{"compound": "Hf₂TaC₃", "space_group": "No. 164", "method": "DFT-PBE", "calculated band gap Eg [eV]": 0.0}
{"compound": "NbWSn2S8", "space_group": "Cm", "method": "PBE+D3(BJ)", "calculated band gap Eg [eV]": 0.0}
{"compound": "SnGeSSe", "system": "sheet, +2% biaxial strain in its plane", "method": "LAK", "calculated band gap Eg [eV]": 1.5}
{"compound": "Bi2Sb2SeTe5", "system": "sheet", "method": "DFT-HSE06", "calculated band gap Eg [eV]": 1.2}
{"compound": "CoSn₂", "space_group": "No. 140", "system": "+1.5% biaxial strain in the (001) plane", "method": "revPBE", "calculated band gap Eg [eV]": 0.0}
{"compound": "TmAs", "space_group": "No. 225", "system": "on the lattice of TmSb", "method": "DFT-r2SCAN", "calculated band gap Eg [eV]": 0.0}
{"compound": "TlSe", "space_group": "No. 194", "system": "started as NiAs type", "method": "DFT-HSE06", "calculated band gap Eg [eV]": 0.0, "experiment": "TlSe (I4/mcm): band gap 0.74 eV (298 K)"}
{"compound": "ordered Ge₀.₅Si₂.₅N₄", "space_group": "No. 6", "system": "+2% biaxial strain in the (001) plane, other dimensions held", "method": "DFT-PBE", "calculated band gap Eg [eV]": 3.7}
{"compound": "ordered CdSe₀.₅S₀.₂₅Te₀.₂₅", "space_group": "No. 25", "system": "+3% uniaxial strain along [100], other dimensions held", "method": "DFT-PBEsol", "calculated band gap Eg [eV]": 0.3}
{"compound": "TiO₂", "space_group": "No. 154", "method": "DFT-PBEsol", "calculated band gap Eg [eV]": 3.4, "experiment": "TiO2 (phase not stated): band gap 3.0 eV (bulk)"}
{"compound": "ZrW₃Si₄", "space_group": "No. 25", "system": "-0.5% uniaxial strain along [010]", "method": "DFT-PBEsol", "calculated band gap Eg [eV]": 0.0}
{"compound": "ordered Ga₀.₅Al₀.₅N", "space_group": "No. 166", "system": "at 12 GPa", "method": "GW (G0W0@PBE)", "calculated band gap Eg [eV]": 4.1}
{"compound": "MoReS₂Se₂", "space_group": "No. 187", "system": "-0.5% uniaxial strain along [1-100]", "method": "r2SCAN+D3(BJ)", "calculated band gap Eg [eV]": 0.0}
{"compound": "BaPb₂Sn₃O₉", "space_group": "No. 123", "method": "HSE06@PBE", "calculated band gap Eg [eV]": 2.4}
{"compound": "RuWO₅", "space_group": "No. 38", "method": "vdW-DF-cx", "calculated band gap Eg [eV]": 0.0}
{"compound": "InTe", "space_group": "No. 12", "method": "PBE0", "remark": "doubtful: the step to a band edge, which was taken from another method's bands, may not hold here", "calculated band gap Eg [eV]": 1.1, "experiment": "InTe (tetragonal TlSe-type, I4/mcm): band gap 0.4 eV (77 K, scanning tunnelling spectroscopy)"}
{"compound": "Ni₂GaAs", "space_group": "No. 26", "method": "LAK", "calculated band gap Eg [eV]": 0.0}
{"compound": "ordered Al₁.₅Ga₀.₅O₃", "space_group": "No. 148", "system": "R-3 order with 29% unlike pairs", "method": "PBE0@PBE", "calculated band gap Eg [eV]": 7.5, "experiment": "Al1.5Ga0.5O3 (alloy, R-3c): band gap 7.88 eV (film, XPS energy-loss onset)"}
{"compound": "WNb₃Se₇Te", "space_group": "No. 156", "method": "PBE+SOC", "calculated band gap Eg [eV]": 0.0}
{"compound": "GeMgSeTe", "space_group": "No. 187", "method": "SCAN", "calculated band gap Eg [eV]": 0.8}
{"compound": "Ti₂IrPdSi₄", "space_group": "No. 6", "system": "+3% biaxial strain in the (001) plane, other dimensions held", "method": "DFT-r2SCAN", "calculated band gap Eg [eV]": 0.0}
{"compound": "CuPt-ordered In2PAs", "space_group": "R3m", "system": "+2% biaxial strain in the (0001) plane, other dimensions held", "method": "DFT-PBE", "remark": "doubtful: the gap is so narrow that the bands may be crossed or inverted", "calculated band gap Eg [eV]": 0.0}
{"compound": "ordered CdSe₀.₅S₀.₅", "space_group": "No. 160", "method": "HSE06@PBE", "calculated band gap Eg [eV]": 1.4}
{"compound": "SnMgO₂", "space_group": "No. 99", "system": "at 4 GPa", "method": "HSE06@PBE", "calculated band gap Eg [eV]": 1.6}